{"formula": "hexagonal silicon carbide (SiC)", "sg": "P6₃/mmc", "xc": "optB86b-vdW", "computed minimum direct band gap [eV]": 1.614, "experimental value": "SiC (3C, F-43m): smallest direct gap 6.0 eV (298 K)"}
{"formula": "hexagonal gallium phosphide", "xc": "GW (G0W0@PBEsol)", "computed minimum direct band gap [eV]": 1.984, "experimental value": "GaP (wurtzite, P63mc): band gap 2.13 eV (nanostructure, 4 K)"}
{"formula": "tetragonal CuGe₂Zn₃O₆", "sg": "P4mm", "xc": "MS2", "remark": "doubtful", "density of electronic states g(E) within roughly 0.4 eV on either side of the Fermi level [states/eV per atom]": 0.146}
{"formula": "InAu2Sb3", "sg": "P3m1", "xc": "PET-OMAD-S (machine-learned potential)", "heat of formation [eV per atom]": 0.14}
{"formula": "tetragonal ordered CoGe₀.₅Si₀.₅", "sg": "P4/mmm", "xc": "PBE", "calculated density [g cm⁻³]": 7.717, "nearest-neighbor distance averaged over all atoms [Å]": 2.439, "cell length a [Å]": 2.775, "c [Å]": 6.109, "mean distance d_avg of the 13 nearest atoms from the Co site [Å]": 2.596}
{"formula": "monoclinic ordered W₀.₅Mo₀.₅O₃", "sg": "Pm", "case": "-3% (001) biaxial strain", "xc": "rVV10", "remark": "doubtful", "reciprocal of the direction-averaged inverse hole effective mass [m_0]": 1.666, "ΔE vs. the undeformed cell [meV/atom]": 22.15}
{"formula": "rhombohedral LiCdO₂", "sg": "R3̄m", "xc": "SevenNet-l3i5 (machine-learned potential)", "remark": "without LO-TO splitting", "highest phonon wavenumber at q = 0 (without LO–TO splitting) [cm^-1]": 378}
{"formula": "Pb2BiPS6", "sg": "C2/m", "xc": "PBE", "cell volume per atom [Å³/atom]": 23.7}
{"formula": "orthorhombic Pb₂ZrSnO₆", "sg": "Pmm2", "xc": "PET-OMAD-S+D3(BJ) (machine-learned potential)", "cell volume per atom [Å³/atom]": 13.8}
{"formula": "wurtzite Si₀.₅Ge₀.₅", "sg": "P6₃mc", "xc": "PBE", "cell volume per atom [Å³/atom]": 21.9}
{"formula": "InGaAsBi", "sg": "Pmm2", "case": "+2.4% biaxial strain in the (100) plane", "xc": "PET-MAD-S 1.6 (machine-learned potential)", "cell volume per atom [Å³/atom]": 30.9}
{"formula": "tetragonal Mg₂VF₈", "sg": "I4̄2m", "xc": "PBE+U", "cell volume per atom [Å³/atom]": 10.7}
{"formula": "trigonal BiSb₅Te₆", "sg": "P3m1", "xc": "PET-OMAD-S+D3(BJ) (machine-learned potential)", "wavenumber of the lowest-lying optical phonon at the Brillouin zone centre (negative if imaginary) [cm^-1]": 28.76}
{"formula": "tetragonal Ba₃ZrTi₂O₉", "sg": "P4mm", "xc": "HSE06", "computed electronic band gap [eV]": 3.23}
{"formula": "Y2ScBiO6", "sg": "R3", "xc": "SevenNet-0 (machine-learned potential)", "VRH shear modulus G [GPa]": 47.70, "Hill-averaged Young's modulus [GPa]": 128.0, "C11 [GPa]": 226.1, "C12 [GPa]": 130.6, "C13 [GPa]": 98.92, "C33 [GPa]": 149.0}
{"formula": "Sn3S2Se", "sg": "Immm", "case": "-3% biaxial strain in the (100) plane", "xc": "PBEsol", "cell volume per atom [Å³/atom]": 23.6}
{"formula": "trigonal ScGe₂SbS₅", "sg": "P3m1", "xc": "PBE0", "computed minimum direct band gap [eV]": 1.819}
{"formula": "orthorhombic TiVC₂", "sg": "Imma", "xc": "PBEsol", "remark": "doubtful: it includes the strain energy of another functional's geometry", "total energy with respect to the R3̄m-ordered phase [meV/atom]": 12.71}
{"formula": "BaTiS3", "sg": "R3m", "xc": "LDA", "VRH shear modulus G [GPa]": 35.62, "Hill-averaged Young's modulus [GPa]": 93.02, "total energy with respect to the Amm2 structure [meV/atom]": -0.46, "VRH Poisson's ratio": 0.306, "polycrystalline P-wave velocity [km/s]": 5.361, "transverse wave speed cT in a polycrystalline solid [km/s]": 2.837}
{"formula": "Si3Sb4", "sg": "P63/m", "case": "-3% uniaxial strain along [1-100]", "xc": "PBEsol", "ΔE vs. the undeformed cell [meV/atom]": 3.369, "uniaxial stress σ (positive in tension) [GPa]": -1.124}
{"formula": "hexagonal Mn₂CuCoGe₂", "sg": "P6̄m2", "xc": "MACE-MPA-0 (machine-learned potential)", "compression modulus [GPa]": 119}
{"formula": "orthorhombic CuCoNi₂Al₄", "sg": "Pmmm", "case": "+2% axial strain in the [010] direction", "xc": "PBEsol", "longest Cu–X distance (X = first-shell neighbor) [Å]": 2.527, "avg. transverse strain εT [%]": -0.763}
{"formula": "monoclinic RuPd₂NiSi₄", "sg": "Pm", "case": "+1.2% axial strain in the [100] direction", "xc": "PBE", "density of electronic states g(E) within roughly 0.2 eV on either side of the Fermi level [states/eV per atom]": 0.245, "ΔE vs. the undeformed cell [meV/atom]": 0.940, "uniaxial stress σ (positive in tension) [GPa]": 1.936}
{"formula": "cubic aluminum nitride (AlN)", "sg": "F4̄3m", "case": "+0.8% (110) biaxial strain", "xc": "PBE+D3", "computed electronic band gap [eV]": 3.25, "experimental value": "unstrained AlN (zincblende, F-43m): band gap 5.34 eV"}
{"formula": "Mo3Ni2Al4", "sg": "C222", "xc": "EAM (force field)", "remark": "without LO-TO splitting", "highest phonon wavenumber at q = 0 (without LO–TO splitting) [cm^-1]": 296}
{"formula": "monoclinic Mg₂CuGeO₄", "sg": "Cm", "case": "-1.5% axial strain in the [001] direction", "xc": "LDA", "density of electronic states g(E) within roughly 0.2 eV on either side of the Fermi level [states/eV per atom]": 0.308}
{"formula": "tetragonal Pb₃C₂Ge", "sg": "I4̄m2", "xc": "PBEsol", "remark": "doubtful: it includes the strain energy of another functional's geometry", "heat of formation [eV per atom]": 1.18}
{"formula": "monoclinic MnNi₄Zn₃O₈", "sg": "C2/m", "xc": "PBE+U", "heat of formation [eV per atom]": -1.46}
{"formula": "orthorhombic ordered Zr₀.₅Ti₀.₅Si", "sg": "Pmmn", "case": "at 8 gigapascals", "xc": "PBE", "density of electronic states g(E) within roughly 0.2 eV on either side of the Fermi level [states/eV per atom]": 0.371}
{"formula": "CsCl-type LiAg", "xc": "PBEsol", "heat of formation [eV per atom]": -0.19}
{"formula": "rhombohedral Mg₃Al₂O₆", "sg": "R3m", "case": "+0.8% (0001) biaxial strain", "xc": "r2SCAN+D4", "remark": "doubtful", "reciprocal of the direction-averaged inverse hole effective mass [m_0]": 2.482}
{"formula": "cubic KNaGeF₆", "sg": "F4̄3m", "case": "biaxially strained by -1.5% in the (001) plane, cell otherwise fixed", "xc": "PBE", "nearest-neighbor distance averaged over all atoms [Å]": 1.997, "shortest Na nearest-neighbour distance [Å]": 2.254, "longest Na–X distance (X = first-shell neighbor) [Å]": 2.311}